First-principles data

Fe2Ni9Sn (space group P4/mmm) by rVV10 → density of electronic states g(E) within roughly 0.4 eV on either side of the Fermi level 0.860 states/eV per atom, degree of spin polarisation around E_F -44.86 %, G_VRH 79.46 GPa, Hill-averaged Young's modulus 207.3 GPa, elastic tensor component C11 252.4 GPa, elastic tensor component C12 140.6 GPa
Hg2CuTi-type Mn₂CoGe, -1.5% biaxial strain in the (001) plane by r2SCAN (remark: doubtful: the run may have ended in a false, metastable or unconverged electronic or spin state) → density of electronic states g(E) within roughly 0.2 eV on either side of the Fermi level 0.459 states/eV per atom, Fermi-surface average of v_F 4.243 10⁵ m/s, degree of spin polarisation around E_F -19.11 %, largest on-site spin moment 3.828 μ_B, μ_orb of the most magnetic element 0.011 μ_B, E(ε) − E(0) 0.210 meV per atom
Sr₃SnSe (space group Pm3̄m, No. 221) by optB88-vdW → bulk modulus B 34 GPa
Mg2PbHg4S7 (space group R3m) by HSE06 → volume per atom 26.2 Å³ per atom
C₄Br₆ (space group C2/m, No. 12) by rVV10 (remark: doubtful) → m_e* 1.51 m_0
SmAg₂Ge₂ (space group I4/mmm, No. 139) by PBEsol+SOC → density of electronic states g(E) within roughly 0.2 eV on either side of the Fermi level 2.019 states/eV per atom, largest on-site spin moment 5.374 μ_B, largest magnitude of the atomic orbital moment μ_L 1.984 μ_B
IrCuO₃ (space group C2/m, No. 12) by HSE06 → theoretical bandgap 0.00 eV
Cd₂Zn₅Te₇ (space group R3m, No. 160), +0.5% biaxial strain in the (0001) plane by PBEsol → volume per atom 29.9 Å³ per atom
PtPd2In (space group P4/mmm) by optB88-vdW → density of electronic states g(E) within roughly 0.2 eV on either side of the Fermi level 0.803 states/eV per atom, Fermi-surface average of v_F 3.657 10⁵ m/s, G_VRH 42.51 GPa, Hill-averaged Young's modulus 116.8 GPa, elastic tensor component C11 187.0 GPa, elastic tensor component C12 138.8 GPa
MgZn₅Se₂Te₄ (space group P3m1, No. 156) by PBEsol → formation energy -0.52 eV atom⁻¹
YTi2S4I (space group P4/mmm), -3% biaxial strain in the (001) plane by PET-OMAD-S (machine-learned potential) → E(ε) − E(0) 31.23 meV per atom, ⟨σ_∥⟩ (tension positive) -7.090 GPa
Ir₃CuAl₃ (space group R3m, No. 160), -3.6% biaxial strain in the (10-10) plane by vdW-DF-C09 → density of electronic states g(E) within roughly 0.2 eV on either side of the Fermi level 0.591 states/eV per atom
BaHfPb2O6 (space group F-43m) by AM05 → volume per atom 14.8 Å³ per atom
Hf4Ru3Co (space group Pmmm) by MS0 → density of electronic states g(E) within roughly 0.2 eV on either side of the Fermi level 0.375 states/eV per atom, degree of spin polarisation around E_F 42.56 %, largest on-site spin moment 1.484 μ_B
calcite-type InBO₃ (space group R3̄c, No. 167), +2% uniaxial strain along [1-100] by HSE06@PBE → theoretical bandgap 4.52 eV; vs experimental value: unstrained InBO3 (R-3c): band gap 5.4 eV (powder)
LaHg₂Cd (space group Fm3̄m, No. 225) by PBEsol → v_L (polycrystal) 2.933 km/s, speed of sound (shear waves, polycrystal) 1.353 km/s, Debye temperature Θ_D from the average sound velocity 156.8 K